monoclinic ordered Na1.5Li0.5HfS3 [No. 12], (131) slab / r2SCAN meta-GGA / ionization energy: 5.78 eV
Ag2CdSnS4 [Pm] / HSE06 with spin-orbit coupling / calculated band gap: 0.42 eV
orthorhombic Pd2S3 [No. 59] / HSE06 hybrid DFT / calculated least direct gap: 1.22 eV / calculated band gap with spin-orbit coupling: 1.06 eV
monoclinic Cs3HSe2 [No. 14] / HSE06 hybrid DFT / calculated least direct gap: 2.51 eV / calculated band gap with spin-orbit coupling: 2.46 eV
hexagonal Ni5PSi [No. 185] / r2SCAN meta-GGA / volume: 10.7 Å³ per atom
tetragonal GaRh2Ta [No. 139] / r2SCAN meta-GGA / density: 12.92 g/cm³ / energy above competing phases: -47 meV/atom / cohesive energy: 6.14 eV/atom / states at Fermi level: 0.28 per eV per atom
orthorhombic CuIrY [No. 74] / r2SCAN+rVV10 / volume: 16.8 Å³ per atom
Zn2Mo3O8 [P63mc] / r2SCAN+U / magnetic moment: 0.00 μB per atom
CdInPS [R3m] / r2SCAN+rVV10 / magnetic moment: 0.00 μB per atom
NbNi4As2 [P42/mnm] / r2SCAN meta-GGA / magnetic moment: 0.00 μB per atom
chalcopyrite CuSe2Tl / r2SCAN meta-GGA / volume: 25.7 Å³ per atom; vs observed: volume 24.81 Å³/atom (diffraction)
monoclinic HfSe4Ta [No. 12] / rev-vdW-DF2 / density: 8.07 g/cm³ / energy above competing phases: 33 meV/atom / states at Fermi level: 0.34 per eV per atom
orthorhombic Cu5Ni5Y2 [No. 47] / r2SCAN meta-GGA / formation energy: -0.25 eV per atom
orthorhombic GdNiO3 (gadolinium nickelate) [No. 62], (001) slab / r2SCAN meta-GGA / work function: 5.55 eV
tetragonal Ga2O6Sr3 [No. 139], (110) slab / r2SCAN+rVV10 / surface energy: 1.25 J/m²
cubic O4PbSr3 [No. 221] / r2SCAN meta-GGA / magnetic moment: 0.00 μB per atom
triclinic Cl2CuSe6 [No. 2] / r2SCAN meta-GGA / density: 4.18 g/cm³ / energy above competing phases: 30 meV/atom / cohesive energy: 2.63 eV/atom
orthorhombic CaGeSr [No. 62], gap: HSE06, wavelength: 589, thickness: 500 / r2SCAN meta-GGA / calculated Kane energy of the transition across the least direct gap: 2.14 eV
cubic CO2 (carbon dioxide) [No. 205], (111) slab / r2SCAN+rVV10 / ionization energy: 9.23 eV
1T-titanium disulfide [No. 164], (0001) slab / r2SCAN meta-GGA / adsorption energy of H by r2SCAN: 0.37 eV
cubic La4Te3Zn [No. 221] / r2SCAN+rVV10 / shear modulus: 29 GPa / Young's modulus: 74 GPa
orthorhombic Cu11LiSc12Se36Sr12 [No. 44] / r2SCAN meta-GGA / volume: 22.8 Å³ per atom
triclinic Ca12O32PtV7 [No. 1] / r2SCAN meta-GGA (remark: the magnetic order is undecided) / largest atomic moment: 0.28 μB / magnetisation: 0.02 T / lead of parallel spins over the best other order: 0.0 meV per magnetic atom
Pb7HfSn8Te16 [C2/m], (22-1) surface / r2SCAN+rVV10 / surface energy: 0.30 J/m²
monoclinic Ti3W [No. 11], (001) slab / r2SCAN meta-GGA / adsorption energy of F by r2SCAN: -2.629 eV
rhombohedral C2MgO6Tl2 [No. 166] / HSE06 hybrid DFT / calculated band gap: 4.71 eV
tetragonal HfReTi [No. 129] / r2SCAN meta-GGA / density: 12.93 g/cm³ / energy above competing phases: 115 meV/atom / states at Fermi level: 0.83 per eV per atom
Cs13Nb2In6As10 [P-1] / r2SCAN+rVV10 / volume: 37.1 Å³ per atom; vs observed: volume 36.84 Å³/atom (293 K, diffraction)
orthorhombic Cu13Li3 [No. 38] / RPBE (remark: +0.76 eV on another face) / adsorption energy of H less that of OH by RPBE: 0.15 eV
SrAgHg [Pnma] / r2SCAN meta-GGA / bulk modulus: 42 GPa
antiperovskite La3NSn, (100) slab / r2SCAN meta-GGA / surface energy: 0.81 J/m²
hexagonal CaLa4O13Si3 [No. 173] / r2SCAN meta-GGA / shear modulus: 54 GPa / Young's modulus: 142 GPa